Computed values

Formula  Space group  Case  Theory  Remark  Theoretical band gap [eV]  experimental value
NbSi  P6_3/mmc, no. 194  -  WC  -  0.00  -
ZrSnTe4  Cmc2_1, no. 36  ε_[010] = +2.25%, uniaxial  B1WC  -  0.90  -
ordered Mg0.4Zn0.6S  Imm2, no. 44  ε_[010] = +0.5%, uniaxial  DFT-PBEsol  -  2.42  -
Sc6AsP4Bi  C2/m, no. 12  lattice fixed to that of Y6AsP4Bi  hybrid DFT (HSE06)  -  0.00  -
Ag5Al3  P3m1, no. 156  -  DFT (r2SCAN)  -  0.00  -
C20H8N2S4  P2_1, no. 4  under 1.5 GPa  HSE06+D3(BJ)  -  2.41  -
K2SrTa2O7  I4/mmm  -3% uniaxial strain along [110], other dimensions held  DD-RSH-CAM  -  5.18  K2SrTa2O7 (I4/mmm): optical gap 3.8 eV (roughly, at an unstated temperature, by diffuse reflectance, on a powder)
Cu3Bi  I4/mmm  on the lattice of Ni3Bi  hybrid DFT (HSE06)  doubtful: it relaxed to a cell whose proportions differ from the given one's by over 8%  0.00  -
HfTi2PdNi3P4  Pm, no. 6  under 4 GPa  DFT (r2SCAN)  -  0.00  -
barium platinate  Cmcm, no. 63  -  GW (G0W0 from r2SCAN)  -  2.15  -
TaNb2Mo2W6  Cm, no. 8  (100) biaxial strain, ε = -3%  DFT-PBEsol  -  0.00  -
Ba3CaLa2N4  Pm  at 3 GPa  DFT (r2SCAN)  -  0.00  -
MgPbSnTe3  P3m1  +1.5% uniaxial strain along [0001]  rMGGAC  doubtful: the run may have ended in a false, metastable or unconverged electronic or spin state  0.36  -
C5FeS5  C2/c, no. 15  under 4 GPa  HSE12  -  2.43  -
NpNi2Si2  I4/mmm  -  hybrid DFT (HSE06)  -  0.00  -
Ba2CdAs2  Ibam, no. 72  +3% shear deformation between [001] and [010]  DFT-PBEsol  -  0.56  -
CrMo3  Fm-3m, no. 225  under 5 GPa  DFT (LDA)  -  0.00  -
C16H8Br8GaS4Se8  C2/c, no. 15  ε_[001] = -1%, uniaxial  r2SCAN+D3(BJ)  -  0.00  -
C6H9N3S2  P2_1, no. 4  (001) biaxial strain, ε = +1.2%  r2SCAN+D3(BJ)  -  2.22  -
MnFeCo2Pd6  P2_1/m, no. 11  -  DFT (r2SCAN)  -  0.00  -
tetragonal zircon BiVO4  I41/amd  +0.75% uniaxial strain along [001]  DFT-PBEsol  -  2.57  -
trirutile-type magnesium tantalate  -  ε_[110] = -3%, uniaxial  DD-RSH-CAM  -  5.53  MgTa2O6 (P42/mnm): optical gap 4.28 eV (at an unstated temperature, from the absorption edge in transmission, on a single crystal)
Cr5Co  Cmmm, no. 65  -  DFT (r2SCAN)  not the ground state; doubtful  0.00  -
Ga2Al4As5P  P3m1, no. 156  -  DFT-PBEsol  -  1.00  -